Within PET-OMat-S+D3(BJ) (machine-learned potential), Pb₃HgS₃Se [Pm, No. 6] is found to have a volume of 31.4 Å³ per atom.
Within GGA-PBE, Na3As-type Na₃Sb is found to have a computed smallest direct gap of 0.395 eV. As measured, Na3Sb (P63/mmc) has a band gap of 1.1 eV (hexagonal, Na3As type, n-type).
B2 MgAu [Pm-3m] (+3% biaxial strain in the (111) plane, other dimensions held) was studied in PET-OMat-S (machine-learned potential) (remark: without LO-TO splitting), where its top optical phonon equals 180 cm⁻¹.
Sr3HfTi2O9 [P-3m1] (+3% biaxial strain in the (0001) plane, other dimensions held) was studied in HSE, where its computed smallest direct gap equals 3.746 eV.
ScBiMn2O6 [R3] (+2.4% uniaxial strain along [0001]) was studied in PBE0, where its net moment equals 0.80 μB per atom.
Within PET-OMat-S (machine-learned potential), rhodochrosite (MnCO3) [R-3c] (-0.5% uniaxial strain along [11-20]) is found to have a volume of 10.8 Å³ per atom. When unstrained MnCO3 (R-3c) is measured, the volume is 10.29 Å³/atom (295 K, diffraction).
CaIn₂Si₂ [P4mm, No. 99] (+2% (001) biaxial strain) was studied in GGA-PBEsol (remark: doubtful), where its density of states within about 0.2 eV of the Fermi level equals 0.190 states/eV per atom.
Hf₄CoIr₃Sb₄ [P-43m, No. 215] was studied in LDA, where its lowest optical phonon at the zone centre (negative if imaginary) equals 94.32 cm⁻¹.
WMoO2S2 [P-6m2] (at 6 GPa) was studied in vdW-DF2, where its volume equals 14.6 Å³ per atom.
fluorite-type PtAl2 [Fm-3m] (-1% biaxial strain in the (001) plane) was studied in MACE-MPA-0 (machine-learned potential), where its lowest optical phonon at the zone centre (negative if imaginary) equals 225.8 cm⁻¹.
Within rigid-ion Morse (force field), BaSrZr2O6 [P4/mmm] is found to have a volume of 14.6 Å³ per atom.
Within WC, ScBi₂FeO₆ [R3, No. 146] (P = 20 GPa) is found to have a net moment of 0.10 μB per atom.
Within SevenNet-l3i5 (machine-learned potential), InGaAl₂As₂Sb₂ [Cc, No. 9] is found to have a volume of 28.2 Å³ per atom.
Within revPBE, ZnPb₃ [P6₃/mmc, No. 194] is found to have a volume of 29.4 Å³ per atom.
Within GGA-PBEsol, GeSi₃C₃Sn [C2, No. 5] (+4.5% (001) biaxial strain) (remark: doubtful: the gap is so narrow that the bands may be inverted) is found to have a mean electron mass of 0.27 electron masses.
AgLaNb₂O₇ [I-4m2, No. 119] (P = 7.5 GPa) was studied in GGA-PBEsol, where its volume equals 13.6 Å³ per atom. In the lab, AgLaNb2O7 (I41/acd) at ambient pressure shows a volume of 14.63 Å³/atom (diffraction).
Within revPBE+D3(BJ), InAlPAs [P3m1] (-0.8% biaxial strain in the (0001) plane) is found to have a lowest optical phonon at the zone centre (negative if imaginary) of 57.34 cm⁻¹.
Within MACE-MPA-0 (machine-learned potential), In4PAs2Sb [Amm2] (+1.6% uniaxial strain along [010]) is found to have an energy relative to the unstrained cell of 1.203 meV/atom and a uniaxial stress, positive in tension of 0.786 GPa.
Within GGA-PBE, ZrN [P-6m2, No. 187] (remark: doubtful) is found to have a mean Fermi velocity of 3.079 10⁵ m/s.
Within HSE, In2PAs [Pmn21] (+0.75% shear strain between [010] and [001]) is found to have a computed smallest direct gap of 0.907 eV.
HAlO₂ [Cmc2₁, No. 36] (+1.6% (010) biaxial strain) was studied in PBE+D3(BJ), where its lattice constant a equals 2.921 Å, its lattice constant b equals 11.79 Å, its lattice constant c equals 3.780 Å, its density equals 3.060 g/cm³, its mean distance to the nearest neighbour equals 1.463 Å and its longest distance from O to its first shell of neighbours equals 1.964 Å. Experimentally, HAlO2 (Cmc21) has a = 2.876, b = 12.24, c = 3.709 Å (diffraction, on the paper's own axes). Experimentally, unstrained HAlO2 (phase not stated) has a density of 3.01 g/cm³.
ZrTiSi₂ [Pmn2₁, No. 31] (ε = -4.5% along [010], all other strain components zero) was studied in GGA-PBEsol, where its energy relative to the unstrained cell equals 26.03 meV/atom and its uniaxial stress, positive in tension equals -11.96 GPa.
Within r²SCAN, Zn₂SSe [P-4m2, No. 115] is found to have a lowest optical phonon at the zone centre (negative if imaginary) of 81.67 cm⁻¹, a mean electronic relative permittivity of 5.907 and a long-wavelength refractive index (mean over directions) of 2.430.
AlScGaN₃ [I4mm, No. 107] was studied in GGA-PBE (remark: doubtful: it includes the strain energy of another functional's geometry), where its energy of formation equals -0.94 eV per atom.
Hf₃Nb₂WN₆ [Cmmm, No. 65] was studied in PET-OMat-S (machine-learned potential), where its volume equals 11.2 Å³ per atom.
Within HSEsol, InAlN₂ [Cm, No. 8] is found to have a computed smallest direct gap of 2.149 eV. Experiment gives Al0.5In0.5N (alloy, wurtzite, P63mc) an optical gap of 2.56 eV (film, sputtered on sapphire, degenerate n-type 10^20-10^21 cm-3, Burstein-Moss shifted).
Within GGA-PBEsol, δ′-Ti₂N [I4₁/amd, No. 141] (-1% (001) biaxial strain) is found to have a volume of 12.2 Å³ per atom. In experiments on unstrained Ti2N (I41/amd), the volume is 12.58 Å³/atom (diffraction).
Ti₅Ge₃ [P6₃/mcm, No. 193] (-2% (11-20) biaxial strain) was studied in GGA-PBEsol, where its volume equals 15.3 Å³ per atom. Experiment gives unstrained Ti5Ge3 (P63/mcm) a volume of 16.06 Å³/atom (diffraction).
Within LDA, TiSi [Cmmm, No. 65] (+1.5% (001) biaxial strain) is found to have a lowest optical phonon at the zone centre (negative if imaginary) of 128.3 cm⁻¹.
InGaAl₂N₄ [Pm, No. 6] (+2.25% (010) biaxial strain) was studied in GGA-PBEsol, where its mean electron mass equals 0.18 electron masses.
Within GGA-PBE, ilmenite-type NaNbO₃ ([11-20] axis strained uniaxially by +2%) is found to have a lattice constant c of 15.84 Å, a density of 4.065 g/cm³, a mean distance to the nearest neighbour of 1.998 Å, a shortest distance from O to its first shell of neighbours of 1.896 Å, a longest distance from O to its first shell of neighbours of 1.908 Å and a mean transverse strain of -0.602 %. Experimentally, unstrained NaNbO3 (R-3) has a = 5.335, c = 15.611 Å (powder, Powder X-ray Rietveld refinement). Experimentally, unstrained NaNbO3 (orthorhombic, Pbcm) has a density of 4.55 g/cm³.
TiSi₂O₆ [C222, No. 21] was studied in GGA-PBE, where its computed band gap equals 4.09 eV.